We ran r2SCAN on gallium scandium nitride (GaSc$_5$N$_6$) [Amm2] (-1.5% biaxial strain in the (001) plane) and found that its volume is 12.9 Å³/atom.
We ran PBE on wurtzite ZnSe [P6$_3$mc] and found that its volume is 23.7 Å³/atom. Experimentally, it has a volume of 22.39 Å³/atom (diffraction).
When PbB2GeO6 [R-3] (-1.5% biaxial strain in the (0001) plane) is calculated with CHGNet 0.3.0 (machine-learned potential), the volume is 11.4 Å³/atom.
When LiNiP [Pnma] is calculated with LDA, the volume is 11.8 Å³/atom.